- SnGeSi2Se8 [P3]: r2SCAN crystal density 3.276 g/cm3, average nearest-neighbor distance 2.300 Å, a-axis length 6.475 Å, c 12.28 Å, avg. 1NN shell distance (Se site) 2.316 Å
- AgCoSn [I4/mmm]: PBEsol crystal density 9.696 g/cm3, average nearest-neighbor distance 2.600 Å, a-axis length 3.733 Å, c 14.04 Å, average nearest-neighbor distance at the 9-coordinate Co site 2.684 Å
- lithium aluminum tetrafluoride (LiAlF4) [Cmmm]: PBEsol crystal density 3.077 g/cm3, average nearest-neighbor distance 1.828 Å, a-axis length 6.177 Å, b-axis lattice constant 6.715 Å, c 2.860 Å, average nearest-neighbor distance at the 8-coordinate Li site 2.230 Å
- CdFeSeTe [R3m]: PBEsol (remark: not the ground state) crystal density 5.812 g/cm3, average nearest-neighbor distance 2.530 Å, a-axis length 4.201 Å, c 21.02 Å, average nearest-neighbor distance at the 4-coordinate Fe site 2.495 Å
- Ca2ZrFeO6 [Fm-3m]: PBE crystal density 4.479 g/cm3
- TiW3CN3 [P3m1]: PBEsol crystal density 13.46 g/cm3, average nearest-neighbor distance 2.152 Å, a-axis length 2.880 Å, c 11.22 Å, average nearest-neighbor distance at the 6-coordinate Ti site 2.204 Å
- Nb2Cu [P4/mmm]: PBEsol crystal density 7.887 g/cm3, average nearest-neighbor distance 2.574 Å, a-axis length 4.159 Å, c 3.036 Å, average nearest-neighbor distance at the 4-coordinate Nb site 2.574 Å
- cubic YSn3: PBE crystal density 7.006 g/cm3, average nearest-neighbor distance 3.341 Å, a-axis length 4.725 Å, average nearest-neighbor distance at the 12-coordinate Sn site 3.341 Å [lab value: a = 4.667 Å (experimental value quoted from Kawashima et al.)]
- CsTlF3 [Fm-3m], +1.6% (110) biaxial strain: PBE crystal density 5.594 g/cm3, average nearest-neighbor distance 2.489 Å, minimum first-shell distance around F 2.202 Å, longest F bond length in the first coordination shell 2.218 Å, (110) out-of-plane strain -1.686 %
- Ti4RuNi3Si4 [Pm]: r2SCAN crystal density 6.025 g/cm3, average nearest-neighbor distance 2.405 Å, a-axis length 6.189 Å, b-axis lattice constant 3.667 Å, c 7.055 Å, conventional unit cell angle β 90.02 degrees
- In7Sb5As2 [R3m]: PBEsol crystal density 5.652 g/cm3, average nearest-neighbor distance 2.748 Å, a-axis length 4.531 Å, c 77.45 Å, average nearest-neighbor distance at the 4-coordinate Sb site 2.803 Å
- Co5CuSn2 [Pmm2]: PBEsol crystal density 9.850 g/cm3, average nearest-neighbor distance 2.503 Å, a-axis length 4.202 Å, b-axis lattice constant 5.298 Å, c 4.511 Å, average nearest-neighbor distance at the 12-coordinate Co site 2.601 Å
- LaScB2S6 [R-3]: r2SCAN crystal density 2.997 g/cm3, average nearest-neighbor distance 2.002 Å, a-axis length 6.146 Å, c 20.21 Å, average nearest-neighbor distance at the 6-coordinate La site 2.921 Å
- aluminum orthotantalate (AlTaO4) [P2/c]: PBEsol (remark: doubtful) crystal density 7.477 g/cm3 [lab value: AlTaO4 (alumotantite, Pbcn): density = 7.47 g/cm³]
- copper (Cu) [Fd-3m]: PBEsol crystal density 8.759 g/cm3, average nearest-neighbor distance 2.472 Å, a-axis length 6.613 Å, avg. 1NN shell distance (Cu site) 2.586 Å [lab value: Cu (Fm-3m): density = 8.93 g/cm³ (wire)]
- RuAl2 [P-3m1]: PBEsol crystal density 5.843 g/cm3, average nearest-neighbor distance 2.539 Å, a-axis length 2.856 Å, c 6.235 Å, average nearest-neighbor distance at the 6-coordinate Ru site 2.539 Å [lab value: RuAl2 (Fddd): density = 6.206 g/cm³ (X-ray)]